First-principles data

When diantimony trisulfide (#166) is calculated with r2SCAN+rVV10 (remark: without LO-TO splitting), the highest-frequency Γ mode without LO–TO splitting is 291 cm⁻¹.
When CuSrO2 (#63) is calculated with r2SCAN+U (remark: without LO-TO splitting), the highest-frequency Γ mode without LO–TO splitting is 573 cm⁻¹. As measured, it has a highest zone-centre phonon of 580 cm⁻¹ (single crystal, polarized far-infrared reflectivity fit).
When Sc7Au8YS16 (#6) is calculated with r2SCANh (remark: without LO-TO splitting), the highest-frequency Γ mode without LO–TO splitting is 403 cm⁻¹.
We ran DFT-r2SCAN on ZrScAcBaO6 (#1) (remark: without LO-TO splitting) and found that its highest-frequency Γ mode without LO–TO splitting is 739 cm⁻¹.
We ran DFT-r2SCAN on Si17C18 (#146) (remark: without LO-TO splitting) and found that its highest-frequency Γ mode without LO–TO splitting is 952 cm⁻¹.
When chalcopyrite zinc silicon diarsenide is calculated with r2SCANh (remark: without LO-TO splitting), the highest-frequency Γ mode without LO–TO splitting is 404 cm⁻¹.
When Ba7SrCaSi12O15(CN2)6N8 (P1) is calculated with PBE0 (remark: without LO-TO splitting), the highest-frequency Γ mode without LO–TO splitting is 2305 cm⁻¹.
When NaNbO2F2 (P21) is calculated with r2SCANh (remark: without LO-TO splitting), the highest-frequency Γ mode without LO–TO splitting is 936 cm⁻¹.
We ran DFT-r2SCAN on calcium difluoride (#62) (remark: without LO-TO splitting) and found that its highest-frequency Γ mode without LO–TO splitting is 426 cm⁻¹. In experiments on CaF2 (fluorite, Fm-3m), the highest zone-centre phonon is 323 cm⁻¹ (single crystal, 300 K, Raman spectroscopy).
When AuAgK2S2 (#12) is calculated with r2SCANh (remark: without LO-TO splitting), the highest-frequency Γ mode without LO–TO splitting is 354 cm⁻¹.
When Li2Ca3Ge2Te4Se2 (R-3m) is calculated with r2SCAN+rVV10 (remark: without LO-TO splitting), the highest-frequency Γ mode without LO–TO splitting is 338 cm⁻¹.
We ran DFT-HSE06 on Sc(OCN)(OH)2 (Ima2) (remark: without LO-TO splitting) and found that its highest-frequency Γ mode without LO–TO splitting is 3896 cm⁻¹.
We ran DFT-r2SCAN on SnTiO4 (#65) (remark: without LO-TO splitting) and found that its highest-frequency Γ mode without LO–TO splitting is 785 cm⁻¹.
We ran PBEsol+U on PdU2S4 (Fdd2) (remark: without LO-TO splitting) and found that its highest-frequency Γ mode without LO–TO splitting is 328 cm⁻¹.
When Rb4NaLu3Ta2O12 (P21212) is calculated with r2SCANh (remark: without LO-TO splitting), the highest-frequency Γ mode without LO–TO splitting is 720 cm⁻¹.
When WLa2O6 (#159) is calculated with r2SCANh (remark: without LO-TO splitting), the highest-frequency Γ mode without LO–TO splitting is 811 cm⁻¹.
We ran DFT-r2SCAN on Rb2ZrAs2 (Ibam) (remark: without LO-TO splitting) and found that its highest-frequency Γ mode without LO–TO splitting is 291 cm⁻¹.
We ran r2SCAN+rVV10 on KSb3S5 (#14) (remark: without LO-TO splitting) and found that its highest-frequency Γ mode without LO–TO splitting is 347 cm⁻¹.
When Ti3Zn2O8 (#2) is calculated with PBE0 (remark: without LO-TO splitting), the highest-frequency Γ mode without LO–TO splitting is 787 cm⁻¹.
We ran PBEsol+U on Ti2MnO6 (#136) (remark: without LO-TO splitting) and found that its highest-frequency Γ mode without LO–TO splitting is 784 cm⁻¹.
We ran r2SCANh on aluminium perrhenate (#146) (remark: without LO-TO splitting) and found that its highest-frequency Γ mode without LO–TO splitting is 1067 cm⁻¹.
We ran DFT-r2SCAN on wurtzite lithium fluoride (#186) (remark: without LO-TO splitting) and found that its highest-frequency Γ mode without LO–TO splitting is 547 cm⁻¹. As measured, LiF (Fm-3m) has a highest zone-centre phonon of 305.2 cm⁻¹.
We ran r2SCANh on Al2Ga2Sb3As (#5) (remark: without LO-TO splitting) and found that its highest-frequency Γ mode without LO–TO splitting is 339 cm⁻¹.
We ran PBEsol+U on Zr3MnRb2O2F12 (#44) (remark: without LO-TO splitting) and found that its highest-frequency Γ mode without LO–TO splitting is 777 cm⁻¹.